Calculated properties

Experimentally, unstrained SiC (P3m1) has a volume of 10.34 Å³/atom (diffraction).
Task: estimate the Tersoff (force field) result for 21R-SiC [R3m] (-0.8% biaxial strain in the (0001) plane).
Answer: cell volume per atom 10.2 Å³ per atom

Q: What does DFT (PBEsol) give for orthorhombic ZnSiN2 [Pna21] (-0.75% uniaxial strain along [100])?
A: The cell volume per atom is 10.2 Å³ per atom.

Task: estimate the PET-OMat-S (machine-learned potential) result for LaLi2AlO4 [C2/m, monoclinic] (10 GPa).
Answer: cell volume per atom 11.3 Å³ per atom

Q: What does Stillinger-Weber (force field) give for ordered CdS0.25Se0.25Te0.5 [Pm, monoclinic]?
A: The cell volume per atom is 29.9 Å³ per atom.

Task: estimate the PET-OMat-S (machine-learned potential) result for full-Heusler NbFe2Al [Fm-3m] (-1.5% biaxial strain in the (001) plane).
Answer: cell volume per atom 12.7 Å³ per atom

Q: What does rev-vdW-DF2 give for hexagonal Ge2Bi2Te5 [P-3m1]?
A: The cell volume per atom is 31.2 Å³ per atom.

Task: estimate the DFT (PBE) result for HfGe2NbO8 [C222].
Answer: cell volume per atom 12.9 Å³ per atom

Q: What does MACE-MPA-0 (machine-learned potential) give for NiAl7 [C2/m, monoclinic] (biaxial ε∥ = -2.25%, (001) plane)?
A: The cell volume per atom is 15.0 Å³ per atom.

Task: estimate the r2SCAN meta-GGA result for ordered ZnSe0.5Te0.5 [Pmmm, orthorhombic].
Answer: cell volume per atom 21.3 Å³ per atom

Task: estimate the PET-MAD-S 1.6 (machine-learned potential) result for ordered Ta0.25Nb0.75N [P-6m2, hexagonal].
Answer: cell volume per atom 10.7 Å³ per atom

Measurements on unstrained CdTe (F-43m) find a volume of 34.01 Å³/atom (diffraction).
Q: What does r2SCAN meta-GGA give for sphalerite-type CdTe (biaxial ε∥ = +3%, (111) plane)?
A: The cell volume per atom is 36.5 Å³ per atom.

Q: What does PET-MAD-S 1.6 (machine-learned potential) give for GeSi2O6 [C2, monoclinic] (biaxial ε∥ = +1%, (001) plane)?
A: The cell volume per atom is 13.2 Å³ per atom.

Task: estimate the PW91 result for CuTlO2 [R-3m].
Answer: cell volume per atom 12.8 Å³ per atom

Task: estimate the DFT (PBEsol) result for TaNbO5 [P1].
Answer: cell volume per atom 12.7 Å³ per atom

Task: estimate the DFT (PBEsol) result for Zr2NO [R-3m, rhombohedral] (2.5 GPa).
Answer: cell volume per atom 11.7 Å³ per atom

Task: estimate the MACE-MPA-0 (machine-learned potential) result for Be2NiZnAl2 [Pm, monoclinic] (12 GPa).
Answer: cell volume per atom 11.9 Å³ per atom